formula	symmetry	system	functional	atomic volume [A^3/atom]	experimental value
rhombohedral PbSiAs2	R3m, rhombohedral	-	rev-vdW-DF2	29.3	-
rhombohedral Ni3S2	R32, rhombohedral	(0001) in-plane biaxial strain of +3%	MACE-MPA-0 (machine-learned potential)	13.9	unstrained Ni3S2 (R32): volume 13.50 Å³/atom (diffraction)
α-Li3AlH6	-	uniaxial strain ε = +2% along [0001]	MS2	8.6	unstrained Li3AlH6 (R-3): volume 8.94 Å³/atom (diffraction)
hexagonal CSi5	P-6m2, hexagonal	-	SevenNet-0 (machine-learned potential)	16.3	-
bcc Nb	-	-	DFT-LDA	17.1	volume 17.98 Å³/atom (diffraction)
hexagonal WBiI	P-6m2, hexagonal	at a pressure of 4 GPa	rev-vdW-DF2	23.8	-
rhombohedral Hf2IrAgSn2	R3m, rhombohedral	-	PET-OMat-S+D3(BJ) (machine-learned potential)	21.4	-
γ''-FeN	-	uniaxial strain ε = -0.8% along [110]	optB88-vdW	9.5	unstrained FeN (F-43m): volume 9.99 Å³/atom (diffraction)
monoclinic ordered Ge0.125Si0.875C	Pm, monoclinic	-	GFN1-xTB (tight binding)	11.4	-
hexagonal Sr2Ag5Zn5	P6mm, hexagonal	-	PET-OMat-S (machine-learned potential)	20.8	-
GaIn3O6	R-3	-	GGA-PBE	12.9	-
trigonal Zr10AlPb6Sn	P-31m, trigonal	uniaxial strain ε = +1.5% along [11-20]	GGA-PBEsol	22.2	-
cubic Si4GeC3	P-43m, cubic	-	GGA-PBE	12.9	-
rhombohedral BaCr2Fe2O7	R32, rhombohedral	-	PBE+U	19.9	-
cubic CuCo2Te4	Fd-3m, cubic	-	GGA-PBE	22.3	-
trigonal ordered Cd0.5Zn0.5S	P3m1, trigonal	-	r2SCAN meta-GGA	22.4	-